With r²SCAN, we obtain for Mg-site Li in MgBa3O [Pm-3m, no. 221] (1/8 substitution) a density of states within about 0.4 eV of the Fermi level of 0.860 states/eV per atom.

With HSE, we obtain for the (110) surface of MoP [I41md] (5.6 Å film) a computed band gap of 0.00 eV. As measured, bulk MoP (P-6m2) has a band gap of 0 eV (a metal, no gap).

Calculations on a neutral vacant W site (site 1 of 2) in VW2Ta5C8 [Cm, no. 8] (48 atoms/cell) with r²SCAN (remark: doubtful: the average over energy may be far from the value at the Fermi level itself, and can even change the other way) yield a density of states within about 0.4 eV of the Fermi level of 0.323 states/eV per atom.

With HSE, we obtain for As-site Al in Sn2AsTe [R3m, no. 160] (1/7 substitution) a density of states within about 0.4 eV of the Fermi level of 0.349 states/eV per atom.

With HSE, we obtain for Pt substituting for Ru in Sc4RuAg [P4/mmm] (1 in 4) a density of states within about 0.4 eV of the Fermi level of 0.796 states/eV per atom.

Calculations on the (0001) surface of Co3PtNi3 [P63/m] (8.2 Å film) with r2SCAN+rVV10 yield a work function of 5.05 eV.

Calculations on Cr-site Sn in elpasolite CrNaK2F6 (1/4 substitution) with HSE yield a computed widest gap near the Fermi level of 3.128 eV, a computed gap between filled and empty levels of 1.464 eV, a net spin moment of the cell of 10 μB and a largest spin moment on one atom of 2.581 μB.

With MACE-MPA-0 (machine-learned potential), we obtain for In-site Hg in InAgLi2Cl6 [R3, no. 146] (1/4 substitution) a substitution energy of 2.32 eV.

Calculations on the (110) surface of Sc2PtPd [Fm-3m] (11.5 Å film) with HSE yield a computed band gap of 0.00 eV.

Calculations on a (110)-oriented surface of MnK2H6 [Fm-3m, no. 225] (slab thickness = 8.6 Å) with HSE yield an ionization potential of 6.33 eV.

Calculations on Cu-site Ni (4-fold site) in Cu7SrO12 [Im-3, no. 204] (1/14 substitution) with HISS yield a net spin moment of the cell of 15 μB and a largest spin moment on one atom of 1.078 μB.

Calculations on Ba4Al3InSn4H4 [P3m1] with MACE-MPA-0 (machine-learned potential) yield a formation energy of -0.50 eV/atom.